Computed values

At the DFT (PBE) level, K2AgTaS4 (space group Fddd, no. 70) (remark: doubtful) shows an electron effective mass of 1.54 m_e.

According to DFT (PBE), Sc2PbS4 (space group Pnma, no. 62) has an electron effective mass of 0.70 m_e.

According to DFT-LDA, boron phosphide (space group P6_3/mmc, no. 194) has a bulk modulus of 74 GPa. When BP (zinc blende, F-43m) is measured, the bulk modulus is 173 GPa (elastic measurements).

According to HSE06@PBE, ordered AlP0.5Sb0.5 (space group R3m, no. 160) (uniaxial [0001] strain of -3%, laterally clamped) has a computed band gap of 1.1 eV.

At the DFT (PBE) level, Pb3SnTe4 (space group P4/mmm, no. 123) ((001) in-plane biaxial strain of -2.4%) (remark: doubtful: the gap is so narrow that the bands may be inverted) shows a hole mass (harmonic mean over directions) of 0.068 m_e.

According to DFT (PBEsol), PtNiAl2 (space group P4/mmm, no. 123) (shear strain of +2.25% between the [010] and [001] directions) has a lowest optical phonon at the zone centre (negative if imaginary) of 109.2 cm⁻¹.

According to DFT (PBE), Co3In6Al4 (space group P63/mmc) has a magnetic moment of 0.0 μB/atom.

At the Stillinger-Weber (force field) level, Cd2HgSeTe2 (space group P3m1, no. 156) shows a volume of 32 Å³/atom.

According to DFT (PBEsol), AlB2-type BaGa2 has a density of 5.471 g/cm³, a mean distance to the nearest neighbour of 2.877 Å, a lattice constant a of 4.377 Å, a lattice constant c of 5.064 Å and a mean distance from the Ba site to its 12 nearest neighbours of 3.577 Å. In experiments on it, a = 4.429, c = 5.076 Å (AlB2 type).

At the PBE+D3(BJ) level, ordered W0.5Mo0.5S2 (space group P-6m2, no. 187) (+1.2% uniaxial deformation along [11-20]) shows a lattice constant c of 12.08 Å, a density of 6.462 g/cm³, a mean distance to the nearest neighbour of 2.400 Å, a shortest distance from S to its first shell of neighbours of 2.396 Å, a longest distance from S to its first shell of neighbours of 2.413 Å and a mean transverse strain of -0.212 %.

According to DFT-LDA, GeY2Sb2Te7 (space group P3m1) (+3% biaxial strain in the (0001) plane) has an energy relative to the unstrained cell of 13.10 meV/atom and a mean in-plane stress, positive in tension of 2.202 GPa.

According to GW (G0W0 from LDA), rock-salt cuprous chloride has a computed smallest direct gap of 3.162 eV. Measurements on CuCl (F-43m) find a band gap of 3.4 eV.

At the MACE-MPA-0 (machine-learned potential) level, Cd6Se5Te (space group R3) (+2% uniaxial strain along [0001]) shows a volume of 32 Å³/atom.

At the EAM (force field) level, L12 PtFe3 shows a bulk modulus of 159 GPa.

At the r2SCAN meta-GGA level, LiNbS3 (space group R3c, no. 161) (-4.5% equibiaxial strain in (0001), other strain components zero) shows an electron effective mass of 0.65 m_e.

According to PBE+U, Na4CrF7 (space group F-43m, no. 216) has a computed gap between filled and empty bands at the mesh's k-points, which can be wider than the band gap (0 if under 0.1 eV) of 3.92 eV.

At the PET-OMAD-S (machine-learned potential) level, ordered In0.875Al0.125N (space group Pm, no. 6) shows a shear modulus (Hill average) of 54.96 GPa, a Young's modulus (Hill average) of 145.6 GPa, a Poisson's ratio (Hill average) of 0.324, a Vickers hardness (empirical estimate) of 8.299 GPa, a longitudinal speed of sound in a polycrystal of 5.662 km/s and a transverse speed of sound in a polycrystal of 2.886 km/s.

According to DFT-LDA, W3MoSe6Te2 (space group Pmm2, no. 25) (+2% uniaxial deformation along [001]) has a hole mass (harmonic mean over directions) of 0.983 m_e.

According to DFT (PBE), SnCdTeSe (space group P1) (on the lattice of SnGeTeSe) has a computed band gap of 0.0 eV.

According to DFT (PBE), MnFe2Si (space group Fm-3m, no. 225) (remark: doubtful: it includes the strain energy of another functional's geometry) has a formation energy of -0.3 eV/atom.

At the DFT (PBE) level, BaCaRu2O6 (space group P4/mmm, no. 123) shows a volume of 13 Å³/atom.

According to rev-vdW-DF2, Ge2Ga2S5 (space group P-3m1) has a volume of 19 Å³/atom.

At the r2SCAN meta-GGA level, ordered GaSb0.25As0.75 (space group P-43m, no. 215) (cell parameters taken from In4SbAs3) shows a shear modulus (Hill average) of 27.80 GPa, a Young's modulus (Hill average) of 55.98 GPa, an elastic constant C11 of 51.65 GPa, an elastic constant C12 of 2.55 GPa, an elastic constant C44 of 30.20 GPa and a Poisson's ratio (Hill average) of 0.007.

According to DFT (PBEsol), La5YO9 (space group R3, no. 146) ((0001) in-plane biaxial strain of +1.2%) (remark: doubtful) has a hole mass (harmonic mean over directions) of 2.198 m_e.